Ba3CaTe4 in Cmmm
functional: DFT (PBEsol)
remark: without LO-TO splitting
highest optical phonon frequency at Γ: 155 1/cm

CdRhNiPb in F-43m
functional: HISS
remark: without LO-TO splitting
highest optical phonon frequency at Γ: 168 1/cm

B$_2$NP in I-42d, P = 1.5 GPa
functional: DFT (r2SCAN)
remark: without LO-TO splitting
highest optical phonon frequency at Γ: 936 1/cm

Sr6SnSiNF in F-43m
functional: SevenNet-0+D3(BJ) (machine-learned potential)
remark: without LO-TO splitting
highest optical phonon frequency at Γ: 360 1/cm

AuNO$_2$F$_6$ in P2/m, P = 0.5 GPa
functional: rVV10
remark: without LO-TO splitting
highest optical phonon frequency at Γ: 2310 1/cm

KAgSe in P4/nmm
functional: DFT (PBEsol)
remark: without LO-TO splitting
highest optical phonon frequency at Γ: 149 1/cm

RbKPdBr$_4$ in Pmmm, sheared by +1.12% between the [001] and [100] axes
functional: DFT (r2SCAN)
remark: without LO-TO splitting
highest optical phonon frequency at Γ: 245 1/cm

Heusler MnPd$_2$In, P = 2.5 GPa
functional: hybrid DFT (HSE06)
remark: without LO-TO splitting
highest optical phonon frequency at Γ: 189 1/cm

BeZn$_3$S$_3$Se in R3m
functional: DFT (PBEsol)
remark: without LO-TO splitting
highest optical phonon frequency at Γ: 494 1/cm

Na$_2$YInO$_4$ in P2/m
functional: vdW-DF2
remark: without LO-TO splitting
highest optical phonon frequency at Γ: 489 1/cm

Sr$_2$Se$_3$ in I4$_1$md, P = 2 GPa
functional: PET-OMat-S (machine-learned potential)
remark: without LO-TO splitting
highest optical phonon frequency at Γ: 220 1/cm

solid hydrogen peroxide (HO), P = 8 GPa
functional: r2SCAN+D3(BJ)
remark: without LO-TO splitting
highest optical phonon frequency at Γ: 3231 1/cm

TlCdSbCl$_6$ in P312
functional: MACE-MPA-0 (machine-learned potential)
remark: without LO-TO splitting
highest optical phonon frequency at Γ: 244 1/cm

NbVMo$_4$ in Cmmm
functional: DFT (PBEsol)
remark: without LO-TO splitting
highest optical phonon frequency at Γ: 273 1/cm

InGaPSb in Pmm2, uniaxial strain ∥ [100]: +3%, transverse dimensions constant
functional: hybrid DFT (HSE06)
remark: without LO-TO splitting
highest optical phonon frequency at Γ: 313 1/cm

InGa$_3$Al$_2$P$_6$ in Pmm2
functional: PET-OMAD-S+D3(BJ) (machine-learned potential)
remark: without LO-TO splitting
highest optical phonon frequency at Γ: 452 1/cm

HfSH$_2$ in Pmn2$_1$
functional: hybrid DFT (HSE06)
remark: without LO-TO splitting
highest optical phonon frequency at Γ: 1510 1/cm

indium vanadate in Cmcm, uniaxial strain ε = -1.6% along [100]
functional: DFT (r2SCAN)
remark: without LO-TO splitting
highest optical phonon frequency at Γ: 943 1/cm
experiment: unstrained InVO4 (Cmcm): highest zone-centre phonon 918 cm⁻¹ (Raman)

chlorotrifluoromethane in Cmc2$_1$
functional: HSE06+D3
remark: without LO-TO splitting
highest optical phonon frequency at Γ: 1207 1/cm

WMo$_2$Se$_2$Te$_4$ in P-6m2, (0001)-plane biaxial strain: -4.5%, cell clamped out of plane
functional: rVV10
remark: without LO-TO splitting
highest optical phonon frequency at Γ: 290 1/cm

M-type lutetium tantalate, (001) in-plane biaxial strain of -2.4%
functional: DFT (PBEsol)
remark: without LO-TO splitting
highest optical phonon frequency at Γ: 830 1/cm

anti-ThCr2Si2-type La$_2$BiO$_2$, (001) in-plane biaxial strain of +1.6%
functional: SevenNet-l3i5 (machine-learned potential)
remark: without LO-TO splitting
highest optical phonon frequency at Γ: 397 1/cm

zirconium disulfide in R-3m, (0001) in-plane biaxial strain of +0.5%
functional: r2SCAN+D3(BJ)
remark: without LO-TO splitting
highest optical phonon frequency at Γ: 349 1/cm
experiment: unstrained ZrS2 (P-3m1): highest zone-centre phonon 335 cm⁻¹ (Raman at room temperature)

Hg$_2$Mg$_2$Se$_3$Te in P-4m2, (100)-plane biaxial strain: +1.6%, cell clamped out of plane
functional: PET-MAD-S 1.6 (machine-learned potential)
remark: without LO-TO splitting
highest optical phonon frequency at Γ: 290 1/cm

Ir$_2$CoNi in C2/m, uniaxial strain ∥ [100]: +1.5%, transverse dimensions constant
functional: DFT (r2SCAN)
remark: without LO-TO splitting
highest optical phonon frequency at Γ: 247 1/cm

VCu3 in Pm-3m, on the lattice of VIr3
functional: HISS
remark: without LO-TO splitting
highest optical phonon frequency at Γ: 248 1/cm

palladium dioxide in R-3m, in the NiO$_2$ lattice
functional: optPBE-vdW
remark: without LO-TO splitting
highest optical phonon frequency at Γ: 616 1/cm

ScRuNiAl in F-43m
functional: DFT (LDA)
remark: without LO-TO splitting
highest optical phonon frequency at Γ: 322 1/cm

Bi$_2$OS$_2$ in P4/nmm, (001) in-plane biaxial strain of +1%
functional: r2SCAN+D3(BJ)
remark: without LO-TO splitting
highest optical phonon frequency at Γ: 477 1/cm

ZB indium phosphide, sheared by +5.4% between the [001] and [110] axes
functional: Vashishta (force field)
remark: without LO-TO splitting
highest optical phonon frequency at Γ: 324 1/cm
experiment: unstrained InP (zinc blende (B3), F-43m): highest zone-centre phonon 306.9 cm⁻¹ (confocal micro-Raman)

ScZrN2 in P4/mmm, -1.5% uniaxial strain along [110], other dimensions held
functional: optPBE-vdW
remark: without LO-TO splitting
highest optical phonon frequency at Γ: 527 1/cm

Sn$_2$Ge$_5$Si in P3m1
functional: hybrid DFT (HSE06)
remark: without LO-TO splitting
highest optical phonon frequency at Γ: 387 1/cm